Computed values

boron nitride (P-6m2), two-dimensional crystal, 1 layer by HSE06@PBE => electron affinity (EA) 0.99 eV [experiment: BN (cubic, F-43m): electron affinity = -0.3 eV]
BiSb3Te6 (Pm), two-dimensional crystal, 2 layers by LDA => electron affinity (EA) 4.58 eV
Bi3SbTe4Se2, sheet by GGA-PBEsol => electron affinity (EA) 4.67 eV
Pt3SSe5 (P31m), two-dimensional crystal, 1 layer by GGA-PBE (remark: doubtful) => electron affinity (EA) 4.40 eV
SnPtSe4 (tin platinum selenide) (P2/m), two-dimensional crystal, 1 layer by rev-vdW-DF2 => electron affinity (EA) 4.79 eV
aluminum arsenide, film with its surfaces parallel to the (10-10) planes, about 14 Å thick, with P for the outermost As by PBE+D3(BJ) => electron affinity (EA) 3.88 eV
HInO2(100) surface (Pmn2_1), 4.9 Å film by AM05 => electron affinity (EA) 4.48 eV
GaAlP2 (Pmn21), (100) surface, 7.7 Å film by LDA => electron affinity (EA) 4.10 eV
WAlN2 (P3m1), (11-20) surface, 5.9 Å film by rSCAN => electron affinity (EA) 3.48 eV
BiSbSeTe2 (R3m), two-dimensional crystal, 3 layers by optB86b-vdW (remark: doubtful) => electron affinity (EA) 4.63 eV
GeSb2SeTe3 (R3m), two-dimensional crystal, 2 layers by GGA-PBE (remark: doubtful) => electron affinity (EA) 4.27 eV
AsNb2P(010) surface (Pc), 14.3 Å film by GGA-PBEsol => electron affinity (EA) 4.07 eV
Na2ZnSnO4 (sodium zinc tin oxide) (C2/m), (010)-oriented surface, 4.7 Å film by GGA-PBEsol => electron affinity (EA) 3.95 eV
GaAlO3 (gallium aluminum oxide) (R3c), (11-20)-oriented surface, 7.3 Å film by GGA-PBE => electron affinity (EA) 4.78 eV
hydrophilite (calcium chloride), (001)-oriented surface, 10.3 Å film by rSCAN => electron affinity (EA) 1.46 eV
HfZrO4 (Pmmn), (100) surface, 5.3 Å film by LDA => electron affinity (EA) 2.42 eV
rock salt cesium fluoride(110) surface (Fm-3m), 4.3 Å film by RPBE => electron affinity (EA) 0.95 eV
beta-bismuth trifluoride(010) surface, 10.8 Å film by GGA-PBEsol => electron affinity (EA) 3.74 eV
In4P3As (Cm), (010) surface, 6.3 Å film by GGA-PBEsol => electron affinity (EA) 4.30 eV
GeHgSe2(100) surface (Pmn2_1), 3.9 Å film by GGA-PBEsol => electron affinity (EA) 5.28 eV
Zr2SnPtS8 (C2/m), sheet, 1 layer by LDA => electron affinity (EA) 5.67 eV
Mg3ZnSe4 (magnesium zinc selenide) (R-3m), (11-20)-oriented surface, 9.6 Å film by GGA-PBEsol => electron affinity (EA) 4.17 eV
orthorhombic magnesium germanium nitride(100) surface (Pna2_1), 13.7 Å film by AM05 => electron affinity (EA) 3.12 eV
MoSeTe (R3m), two-dimensional crystal, 3 layers by optB88-vdW (remark: doubtful) => electron affinity (EA) 3.67 eV
ScInAl2N4 (scandium indium aluminum nitride) (P3m1), (11-20)-oriented surface, 5.0 Å film by GGA-PBEsol => electron affinity (EA) 3.57 eV
MoSSe (Pm), two-dimensional crystal, 2 layers by LDA (remark: doubtful) => electron affinity (EA) 4.42 eV
Pb5S3SeTe(11-20) surface (R3m), 4.3 Å film by PW91 => electron affinity (EA) 3.06 eV
alpha-germanium selenide (Pnma), two-dimensional crystal, 2 layers by HSE06@PBE => electron affinity (EA) 3.32 eV [experiment: GeSe (Pnma): electron affinity = 4.27 eV (ionisation energy less the band gap)]
BiSbSe2Te (R3m), sheet, 1 layer by HSE06@PBE => electron affinity (EA) 4.47 eV
MgZn3O4 (P3m1), (11-20) surface, 8.1 Å film by PBE+D3(BJ) => electron affinity (EA) 3.66 eV
MgSSeZn(11-20) surface (P3m1), 8.1 Å film by PBE+U => electron affinity (EA) 3.50 eV
PbSnO2 (P4mm), sheet, 2 layers by r²SCAN (remark: doubtful) => electron affinity (EA) 4.25 eV